How well do first-principles methods describe pyrochlore Nd2Zr2O7?

### Debye temperature
| source | value | notes |
|---|---|---|
| r2SCAN+rVV10 | 535 K | calculated |
| HSE06+D3 | 544 K | calculated |
| revPBE | 505 K | calculated |
| DFT-HSE06 | 536 K | calculated |
| SCAN | 536 K | calculated |
| DFT-PBEsol | 523 K | calculated |
| DFT-r2SCAN | 532 K | calculated |
| revPBE+D3 | 515 K | calculated |
| PBE+D3 | 518 K | calculated |
| PBE0 | 537 K | calculated |
| DFT (LDA) | 535 K | calculated |
| BLYP | 508 K | calculated |
| DFT-PBE | 512 K | calculated |
| r2SCANh | 539 K | calculated |
| experiment | 514 K | pyrochlore, powder, calorimetric, heat capacity |

### Lattice thermal conductivity at 300 K
| source | value | notes |
|---|---|---|
| DFT-r2SCAN | 1.7 W/(m K) | calculated |
| Boltzmann equation in r2SCAN | 1.62 W/(m K) | calculated |
| experiment | 1.6 W/(m K) | thermal conductivity |

### Thermal expansion at 300 K
| source | value | notes |
|---|---|---|
| DFT-r2SCAN | 12.5 10⁻⁶/K | calculated |
| r2SCAN, quasi-harmonic to first order | 11.2 10⁻⁶/K | calculated |
| PBEsol, quasi-harmonic to first order | 12.2 10⁻⁶/K | calculated |
| experiment | 9.6 10⁻⁶/K | - |
| experiment | 10.1 10⁻⁶/K | mean value |